Crystal, Space group, Case, measured, Functional, Remark, Result
low cristobalite (SiO2), -, "substitutional boron impurity at the silicon site, 1 out of 8", -, GGA-PBEsol, doubtful, relative change in volume per atom -5.812 %
GaSe, P-6m2, "neutral Ga-on-Se antisite (site 1 of 2), 32-atom cell", -, optB86b-vdW, "doubtful: the moment doesn't fit the electron count, so bands are partly filled on this k-mesh", computed energy separation between the highest filled and lowest empty states 0.000 eV
geikielite (MgTiO3), "R-3, rhombohedral", "(0001) surface plane, 9.2 Å thick film", -, BLYP, doubtful: it includes the strain energy of another functional's geometry, surface energy σ 0.99 J m-2
RuNi, R-3m, under -0.8% of biaxial strain in the (0001) plane ({111} on the underlying cubic axes), -, DFT-LDA, -, density of states within about 0.4 eV of the Fermi energy 1.329 states/eV per atom
cubic MgIrAl2, "Fm-3m, cubic", "substitutional silver impurity at the magnesium site, 1 out of 8", -, GGA-PBE, -, density of states within about 0.4 eV of the Fermi energy 0.271 states/eV per atom
trigonal Ga4TeSSe2, "P3m1, trigonal", "substitutional antimony impurity at the sulfur site, 1 out of 4", -, PBE+D3(BJ), "doubtful: the moment doesn't fit the electron count, so bands are partly filled on this k-mesh", total magnetic moment per cell 0.556 Bohr magnetons; highest spin magnetic moment among all atomic sites 0.045 Bohr magnetons
double perovskite Ca2MgWO6, -, -, -, GGA-PBEsol, -, formation energy per atom -2.87 eV atom⁻¹
orthorhombic YScTa2Ga4As4, "C222, orthorhombic", -, -, GGA-PBEsol, -, density of states within about 0.4 eV of the Fermi energy 0.440 states/eV per atom; ΔE_mix vs. F222 ScTaGa2As2 and F222 YTaGa2As2 1.228 meV atom⁻¹
hexagonal MnNiAl(11-20) surface, "P63/mmc, hexagonal", 6.2 Å thick film, -, GGA-PBE, -, surface energy σ 1.88 J m-2
CaLaAlO4, I4mm, "neutral Ca vacancy, 35-atom cell, from the pure elements", -, rSCAN, doubtful: it includes the strain energy of another functional's geometry, formation energy 9.18 eV
Sc4AlInN6, Pm, -, -, DFT-LDA, doubtful, electron effective mass m* 0.37 m₀
monoclinic Ta2PdS6, "C2/m, monoclinic", "neutral sulfur vacancy (site 1 of 3), supercell size: 27 atoms", -, rev-vdW-DF2, -, density of states within about 0.4 eV of the Fermi energy 0.252 states/eV per atom
CoAl3, R-3m, "(11-20) surface, 7.0 Å film", -, r²SCAN, doubtful: it includes the strain energy of another functional's geometry, surface energy σ 1.47 J m-2
monoclinic Zr2Ti2GaAl3, "P2/m, monoclinic", -, -, r²SCAN, -, density of states within about 0.4 eV of the Fermi energy 0.713 states/eV per atom; ΔE_mix vs. Pmmm Ti4GaAl3 and Pmmm Zr4GaAl3 39.20 meV atom⁻¹
cubic BeCo(110) surface, "Pm-3m, cubic", 10.9 Å thick film, -, GGA-PBEsol, -, magnetic moment 0.25 Bohr magnetons per atom
rhombohedral C, "R-3m, rhombohedral", "ultrathin sheet, 3 ML", "C (graphene monolayer, P63/mmc): work function = 4.4 eV (monolayer, UPS)", SCAN, doubtful, vacuum work function 4.32 eV
rhombohedral LaSc2RuO6, "R3, rhombohedral", "substitutional germanium impurity at the ruthenium site, 1 out of 4", -, GGA-PBEsol, -, energy of substitution -2.43 eV
WC-type NbN, P-6m2, "neutral Nb vacancy, 36-atom cell, N-rich", -, DFT-LDA, -, formation energy 0.83 eV
rhombohedral In2S3(0001) surface, "R-3c, rhombohedral", 8.7 Å thick film, -, PW91, -, ionization energy 6.85 eV
hexagonal InS, "P63/mmc, hexagonal", "substitutional zinc impurity at the indium site, 1 out of 16", -, MACE-MPA-0 (machine-learned potential), doubtful: it includes the strain energy of another functional's geometry, energy of substitution 0.51 eV
trigonal Ga2AlPAs2, "P3m1, trigonal", -, -, AM05, -, computed maximum gap around the Fermi energy 0.868 eV; computed energy separation between the highest filled and lowest empty states 0.868 eV
tetragonal Ge2Si, "I-4m2, tetragonal", -, -, vdW-DF2, doubtful: it includes the strain energy of another functional's geometry, formation energy per atom 0.08 eV atom⁻¹
HfZrSe2Te2, P3m1, "Bi substituting for Te (next to 3 Zr), 12.5% Bi", -, r2SCAN+D3(BJ), -, unit-cell parameter a 3.851 Å; unit cell dimension c 13.12 Å; average of the 3 shortest interatomic distances from the doping site 3.065 Å; relative change in volume per atom -0.341 %
trigonal Ga3AlN4(11-20) surface, "P3m1, trigonal", 7.9 Å thick film, -, GGA-PBEsol, -, E_vac − E_CBM 3.89 eV